{"formula": "Cd3Se2Te", "sg": "P3m1", "xc": "PBE0", "calculated minimum direct energy gap [eV]": 1.325}
{"formula": "La4FeCuO8", "sg": "Cmmm", "xc": "DFT (PBEsol)", "lattice parameter a [Å]": 5.616, "b-axis length [Å]": 12.51, "unit-cell edge length c [Å]": 5.617, "crystal density [g/cm³]": 6.758, "average nearest-neighbor distance [Å]": 2.166, "smallest first-neighbour distance of iron [Å]": 1.883}
{"formula": "Cd2SSe", "sg": "P-4m2", "xc": "revPBE+D3(BJ)", "G_VRH [GPa]": 12.92, "modulus of elasticity (Hill average) [GPa]": 35.90, "single-crystal elastic constant C11 [GPa]": 77.36, "single-crystal elastic constant C12 [GPa]": 35.66, "single-crystal elastic constant C13 [GPa]": 49.29}
{"formula": "trigonal Hf2SSe2Te", "sg": "P3m1, no. 156", "case": "+3.38% shear deformation between [11-20] and [0001]", "xc": "PBE+D3(BJ)", "elastic strain energy [meV per atom]": 1.211, "shear stress [GPa]": 0.467}
{"formula": "orthorhombic CuCoTiO4", "sg": "Imma, no. 74", "xc": "DFT (PBEsol)", "volume per atom [A^3/atom]": 9.9}
{"formula": "orthorhombic CdZn3Se4", "sg": "Amm2, no. 38", "xc": "DFT (PBEsol)", "crystal density [g/cm³]": 5.162, "average nearest-neighbor distance [Å]": 2.458, "lattice parameter a [Å]": 4.073, "b-axis length [Å]": 9.794, "unit-cell edge length c [Å]": 10.07, "⟨dNN⟩ (Se site, 4-fold coordination) [Å]": 2.500}
{"formula": "In", "sg": "P6/mmm", "xc": "DFT (PBEsol)", "volume per atom [A^3/atom]": 26.5, "experiment": "In (I4/mmm): volume = 26.02 Å³/atom (diffraction)"}
{"formula": "39R-SiC", "case": "under uniaxial strain of +2.25% in the [0001] direction", "xc": "DFT (PBEsol)", "volume per atom [A^3/atom]": 10.5, "experiment": "unstrained SiC (P3m1): volume = 10.34 Å³/atom (diffraction)"}
{"formula": "orthorhombic H2TeO4", "sg": "P2_12_12_1, no. 19", "case": "ε_biax = -2.25% in the (001) plane", "xc": "PBE0@PBE", "calculated band gap Eg [eV]": 4.31}
{"formula": "orthorhombic TaO2", "sg": "Pbca, no. 61", "xc": "MACE-MPA-0 (machine-learned potential)", "energy per atom referenced to the I41/a structure [meV per atom]": 42.27}
{"formula": "orthorhombic PdAu2In3", "sg": "Cmmm, no. 65", "case": "ε_biax = -3% in the (100) plane", "xc": "DFT (r2SCAN)", "electronic density of states near the Fermi level (within about 0.4 eV) [states/eV per atom]": 0.350, "mean biaxial stress (tension positive) [GPa]": -3.724}
{"formula": "monoclinic AgCrO2", "sg": "P2/m, no. 10", "xc": "PBEsol+U", "me* [m0]": 0.83}
{"formula": "orthorhombic HfZrO4", "sg": "Cmmm, no. 65", "case": "under uniaxial strain of +2% in the [001] direction", "xc": "LAK", "elastic strain energy [meV per atom]": 5.659, "σ (uniaxial, tension positive) [GPa]": 7.275}
{"formula": "tetragonal TaSbO5", "sg": "I4mm, no. 107", "xc": "DFT (PBEsol)", "E_f [eV atom⁻¹]": -1.79}
{"formula": "rhombohedral FeVO3", "sg": "R3c, no. 161", "case": "ε_biax = +1.5% in the (0001) plane", "xc": "DFT (PBEsol)", "remark": "doubtful", "electronic density of states near the Fermi level (within about 0.2 eV) [states/eV per atom]": 0.594, "spin polarization near the Fermi level [%]": -99.98, "largest on-site spin moment [μ_B]": 3.619, "elastic strain energy [meV per atom]": 3.765, "mean biaxial stress (tension positive) [GPa]": 4.199}
{"formula": "Cd5SSe4", "sg": "R3m", "xc": "Stillinger-Weber (force field)", "lowest optical phonon frequency at Γ (imaginary shown as negative) [cm^-1]": 42.44}